PBEsol gives GaAlB$_2$N$_4$ in #156 (at 2 GPa) a density of states N(E) averaged over approximately E$_F$ ± 0.2 eV of 0.354 states/eV per atom.

r2SCAN gives Mg2HgZnO4 in P4/mmm (+0.5% biaxial strain in the (100) plane) a density of states N(E) averaged over approximately E$_F$ ± 0.2 eV of 0.084 states/eV per atom, an energy difference ΔE with respect to the unstrained lattice of 0.161 meV/atom and a mean biaxial stress (tension positive) of 0.655 GPa.

LDA gives V$_2$SSe$_2$ in #164 a density of states N(E) averaged over approximately E$_F$ ± 0.2 eV of 0.804 states/eV per atom, a spin polarisation near the Fermi level of 62.79 % and a largest local magnetic moment (spin contribution) of 1.757 μB.

PBEsol gives TiIrGe2 in Pmn21 a density of states N(E) averaged over approximately E$_F$ ± 0.2 eV of 0.606 states/eV per atom.

LDA gives alpha-gallium (+2% uniaxial strain along [010], other dimensions held) a density of states N(E) averaged over approximately E$_F$ ± 0.2 eV of 0.204 states/eV per atom, a mean Fermi velocity ⟨v$_F$⟩ of 8.216 10⁵ m/s, an energy difference ΔE with respect to the unstrained lattice of 3.085 meV/atom and a uniaxial stress σ (positive in tension) of 2.663 GPa.

As measured, Ni (Fm-3m) has a shear modulus of 80 GPa, a Young's modulus of 210 GPa (298 K) and a C11 of 261.2 GPa (0 K). LDA predicts that face-centered cubic nickel has a density of states N(E) averaged over approximately E$_F$ ± 0.2 eV of 1.651 states/eV per atom, a mean Fermi velocity ⟨v$_F$⟩ of 2.839 10⁵ m/s, a spin polarisation near the Fermi level of -78.43 %, an isotropic shear modulus μ (Hill approximation) of 111.3 GPa, a Hill-averaged Young's modulus of 290.8 GPa and an elastic modulus C$_{11}$ of 342.9 GPa.

PBE predicts that Fe$_3$Co$_2$Mn in #65 has a density of states N(E) averaged over approximately E$_F$ ± 0.2 eV of 0.755 states/eV per atom, a spin polarisation near the Fermi level of 26.49 % and a largest local magnetic moment (spin contribution) of 2.659 μB.

TPSS predicts that VSnSSe$_3$ in #156 has a density of states N(E) averaged over approximately E$_F$ ± 0.2 eV of 0.551 states/eV per atom, a spin polarisation near the Fermi level of 69.91 % and a largest local magnetic moment (spin contribution) of 1.327 μB.

PBEsol predicts that silicon in #194 has a density of states N(E) averaged over approximately E$_F$ ± 0.2 eV of 0.392 states/eV per atom.

LAK predicts that tetragonal Ba₂HfNbO₆ in P4/mmm, #123 has a density of states N(E) averaged over approximately E$_F$ ± 0.2 eV of 0.249 states/eV per atom.

optB88-vdW predicts that tungsten mononitride in #194 has a density of states N(E) averaged over approximately E$_F$ ± 0.2 eV of 0.331 states/eV per atom.

PBEsol predicts that Nb$_4$WC$_5$ in #166 has a density of states N(E) averaged over approximately E$_F$ ± 0.2 eV of 0.440 states/eV per atom.

LDA gives PbCdTe$_2$ in #8 (remark: doubtful) a density of states N(E) averaged over approximately E$_F$ ± 0.2 eV of 0.230 states/eV per atom.

LDA predicts that Ti$_4$CN$_3$ in #47 (+4.5% biaxial strain in the (001) plane) has a density of states N(E) averaged over approximately E$_F$ ± 0.2 eV of 0.392 states/eV per atom.

RPBE gives Eu2CdZn in P4/mmm (at 3 GPa) (remark: doubtful) a density of states N(E) averaged over approximately E$_F$ ± 0.2 eV of 0.575 states/eV per atom and a spin polarisation near the Fermi level of -1.00 %.

PBE predicts that δ′-niobium mononitride has a density of states N(E) averaged over approximately E$_F$ ± 0.2 eV of 0.317 states/eV per atom and a relative total energy (I41md phase taken as zero) of 124.9 meV/atom.